{"compound": "zinc tin nitride", "space_group": "Ima2, orthorhombic", "method": "PBEsol", "calculated band gap [eV]": 0.00}
{"compound": "zincospiroffite (Zn2Te3O8)", "system": "+3% biaxial strain in the (001) plane", "method": "PBEsol", "longest distance from Zn to its first shell of neighbours [Å]": 2.245, "strain normal to the (001) plane [%]": -2.098}
{"compound": "Ru3Rh", "space_group": "Pmm2, orthorhombic", "method": "r²SCAN", "density of states within about 0.2 eV of the Fermi level [states/eV per atom]": 0.865, "mean Fermi velocity [10⁵ m/s]": 5.228}
{"compound": "8H-ZnS", "space_group": "P63mc", "system": "started as P63mc (form 1)", "method": "PBEsol", "lattice constant a [Å]": 3.788, "lattice constant c [Å]": 24.77, "density [g/cm³]": 4.206, "mean distance to the nearest neighbour [Å]": 2.320, "shortest distance from Zn to another atom [Å]": 2.319, "experimental value": "a = 3.82, c = 24.96 Å (8H); ZnS (hexagonal, P63mc): density 4.09 g/cm³"}
{"compound": "Fe6ZnSi", "space_group": "P2/m, monoclinic", "method": "PBE", "volume [Å³ per atom]": 11.8}
{"compound": "In3P2As", "space_group": "Cm, monoclinic", "system": "Cm order with 44% unlike pairs", "method": "PET-OMAD-S (machine-learned potential)", "energy relative to the Cm order with 50% unlike pairs [meV/atom]": 1.767}
{"compound": "WReS3Se", "space_group": "P3m1, trigonal", "method": "PBE+D3(BJ)", "density of states within about 0.2 eV of the Fermi level [states/eV per atom]": 0.407}
{"compound": "CsCl-type LaHg", "method": "PBEsol", "lattice constant a [Å]": 3.841, "density [g/cm³]": 9.946, "mean distance to the nearest neighbour [Å]": 3.327, "experimental value": "a = 3.864 Å (CsCl type)"}
{"compound": "Pt", "space_group": "Fm-3m", "method": "GFN1-xTB (tight binding)", "volume [Å³ per atom]": 17.3, "experimental value": "volume 15.08 Å³/atom (diffraction)"}
{"compound": "germanium-I", "method": "r²SCAN", "shear modulus (Hill average) [GPa]": 56.71, "Young's modulus (Hill average) [GPa]": 134.8, "elastic constant C11 [GPa]": 127.0, "elastic constant C12 [GPa]": 44.56, "elastic constant C44 [GPa]": 70.24, "experimental value": "shear modulus 55.7 GPa (isotropic average), Young's modulus 131.9 GPa (298 K), C11 126 GPa (cubic, single crystal), C12 48 GPa (diamond), C44 67.1 GPa (at room temperature, by ultrasonic waves, on a single crystal)"}
{"compound": "Cd2ZnCl6", "space_group": "C2/m, monoclinic", "system": "+1.6% biaxial strain in the (010) plane, other dimensions held", "method": "PET-MAD-S 1.6+D3(BJ) (machine-learned potential)", "energy relative to the unstrained cell [meV/atom]": 2.031, "mean in-plane stress, positive in tension [GPa]": 0.823}
{"compound": "Na2CdSe2O6", "space_group": "R-3m", "method": "revTPSS", "energy of formation [eV per atom]": -1.17}
{"compound": "TaWC2", "space_group": "P3m1, trigonal", "system": "-2.4% uniaxial strain along [1-100]", "method": "PBE", "remark": "doubtful", "energy relative to the unstrained cell [meV/atom]": 2.806}
{"compound": "GeSSe", "system": "2D sheet, -1.5% biaxial strain in its plane", "method": "PBE", "mean distance to the nearest neighbour [Å]": 2.475, "height between the outermost atoms [Å]": 2.933, "shortest distance from Ge to its first shell of neighbours [Å]": 2.445, "longest distance from Ge to its first shell of neighbours [Å]": 2.533}
{"compound": "Hf3Mo3C2N4", "space_group": "P-3m1, trigonal", "method": "SevenNet-0 (machine-learned potential)", "lowest optical phonon at the zone centre (negative if imaginary) [cm⁻¹]": 45.93}
{"compound": "InGaCuO4", "space_group": "R3m, rhombohedral", "system": "+1.5% uniaxial strain along [11-20]", "method": "PBE", "net moment [μB per atom]": 0.14}
{"compound": "titanium arsenide", "space_group": "Fm-3m, cubic", "method": "r2SCAN+rVV10", "density of states within about 0.2 eV of the Fermi level [states/eV per atom]": 0.754, "mean Fermi velocity [10⁵ m/s]": 4.561, "shear modulus (Hill average) [GPa]": 73.28, "Young's modulus (Hill average) [GPa]": 184.5, "elastic constant C11 [GPa]": 298.9, "elastic constant C12 [GPa]": 42.01}
{"compound": "Hg2Sb2Te5", "space_group": "P3m1", "system": "P3m1 order with 43% unlike pairs", "method": "PET-MAD-S 1.6 (machine-learned potential)", "volume [Å³ per atom]": 31.9}
{"compound": "HfPtS4", "space_group": "P2/m, monoclinic", "system": "-3.6% biaxial strain in the (100) plane, other dimensions held", "method": "rev-vdW-DF2", "hole mass (harmonic mean over directions) [m_e]": 0.532, "energy relative to the unstrained cell [meV/atom]": 28.84, "mean in-plane stress, positive in tension [GPa]": -6.604}
{"compound": "Sn3Ge4Si5", "space_group": "P3m1", "system": "-1% biaxial strain in the (0001) plane", "method": "PBEsol", "volume [Å³ per atom]": 23.9}
{"compound": "cubic aluminum phosphide", "method": "SCAN", "volume [Å³ per atom]": 20.4}
{"compound": "Pb2ZrTiO6", "space_group": "Pmm2", "method": "LDA", "mean electron mass [electron masses]": 0.49}
{"compound": "SnZnTe2", "system": "2D sheet, +3% biaxial strain in its plane", "method": "PBE", "remark": "without LO-TO splitting", "top optical phonon [cm⁻¹]": 179}
{"compound": "lithium nitride", "space_group": "P6/mmm, hexagonal", "system": "+0.5% uniaxial strain along [0001]", "method": "PET-MAD-S 1.6 (machine-learned potential)", "volume [Å³ per atom]": 10.9, "experimental value": "unstrained Li3N (P6/mmm): volume 11.36 Å³/atom (diffraction)"}
{"compound": "ordered Hf0.5Zr0.5N", "space_group": "P4/nmm, tetragonal", "method": "PBE", "volume [Å³ per atom]": 11.9}
{"compound": "ordered W0.5Mo0.5S2", "space_group": "P-6m2, hexagonal", "system": "+1.5% biaxial strain in the (0001) plane", "method": "GW (G₀W₀@LDA)", "calculated band gap [eV]": 1.17, "experimental value": "unstrained W0.5Mo0.5S2 (alloy, P63/mmc): band gap 1.4 eV (photoluminescence at ambient conditions)"}
{"compound": "La2Sb", "space_group": "I4/mmm", "system": "+2% biaxial strain in the (001) plane, other dimensions held", "method": "PBE", "mean distance to the nearest neighbour [Å]": 3.357, "shortest distance from Sb to its first shell of neighbours [Å]": 3.357, "longest distance from Sb to its first shell of neighbours [Å]": 3.455}
{"compound": "sodium thioarsenate", "space_group": "I-43m, cubic", "system": "on the lattice of Na3PS4", "method": "GW (G₀W₀@PBE)", "calculated band gap [eV]": 3.03}
{"compound": "scandium aluminate", "space_group": "R3, rhombohedral", "system": "-1.5% biaxial strain in the (0001) plane", "method": "PBEsol", "energy relative to the unstrained cell [meV/atom]": 6.534, "mean in-plane stress, positive in tension [GPa]": -6.920}
{"compound": "ordered Ga0.5Al0.5As", "space_group": "Pmn2_1, orthorhombic", "method": "PBEsol", "calculated band gap [eV]": 1.12}
{"compound": "InGa3Se3S", "space_group": "P3m1, trigonal", "system": "+1% biaxial strain in the (0001) plane", "method": "r2SCAN+D3(BJ)", "strain normal to the (0001) plane [%]": -0.749}
{"compound": "ordered Ta0.375Nb0.625N", "space_group": "P3m1, trigonal", "system": "-1.5% biaxial strain in the (0001) plane", "method": "r²SCAN", "lattice constant a [Å]": 2.904, "lattice constant c [Å]": 23.18, "density [g/cm³]": 10.98, "mean distance to the nearest neighbour [Å]": 2.213, "shortest distance from Nb to its first shell of neighbours [Å]": 2.213, "longest distance from Nb to its first shell of neighbours [Å]": 2.223}